- CrTiN (P4/nmm, tetragonal): DFT (r2SCAN) largest atomic moment 1.82 μB, magnetisation 0.00 T, size of the spin polarisation at Fermi level 0.00 %, lead of parallel spins over the best other order -181 meV per magnetic atom
- MnRh<sub>3</sub>Sb<sub>4</sub> (P2<sub>1</sub>/m, monoclinic): r²SCAN+rVV10 largest atomic moment 4.08 μB, magnetisation 0.00 T, size of the spin polarisation at Fermi level 0.00 %, lead of parallel spins over the best other order -41 meV per magnetic atom
- Na<sub>4</sub>SrLa<sub>3</sub>V<sub>6</sub>W<sub>2</sub>O<sub>24</sub> (C2, monoclinic): DFT (r2SCAN) (remark: the magnetic order is undecided) largest atomic moment 1.16 μB, magnetisation 0.07 T, size of the spin polarisation at Fermi level 39 %, lead of parallel spins over the best other order -36 meV per magnetic atom
- Mn<sub>3</sub>AlAs<sub>3</sub> (Cmcm, orthorhombic): r²SCAN+rVV10 largest atomic moment 3.37 μB, magnetisation 0.26 T, size of the spin polarisation at Fermi level 13 %, lead of parallel spins over the best other order -20 meV per magnetic atom
- Fe2N (P-1): DFT (r2SCAN) largest atomic moment 2.90 μB, magnetisation 1.19 T, size of the spin polarisation at Fermi level 33 %, lead of parallel spins over the best other order -46 meV per magnetic atom; vs expt.: Fe2N (Pbcn): ordered moment 0.06 μB (for Fe, average moment per Fe); Fe2N (ζ, Pbcn): saturation moment per atom 0.033 μB (0 K)
- MoCo<sub>2</sub>Pt (I-4m2, tetragonal): DFT (r2SCAN) largest atomic moment 1.72 μB, magnetisation 0.62 T, size of the spin polarisation at Fermi level 24 %, lead of parallel spins over the best other order 19 meV per magnetic atom
- VMo<sub>2</sub>Cr (P-3m1, trigonal): DFT (r2SCAN) largest atomic moment 1.47 μB, magnetisation 0.06 T, size of the spin polarisation at Fermi level 17 %
- MoTcBr<sub>7</sub> (P2<sub>1</sub>/m, monoclinic): r²SCAN+rVV10 largest atomic moment 1.98 μB, magnetisation 0.00 T